Calculated properties

Ba1 I4 O12 Pd1 [P1, no. 1], using the r²SCAN-relaxed structure | evGW0 | calculated band gap: 4.60 eV; vs measured: band gap 1.97 eV (UV-vis diffuse reflectance)
L21 Ni₂HfGa | PET-OMat (a learned potential that was trained on PBE), at its own relaxed structure and not DFT's | volume: 13.9 Å³ per atom; vs measured: volume 13.81 Å³/atom (diffraction)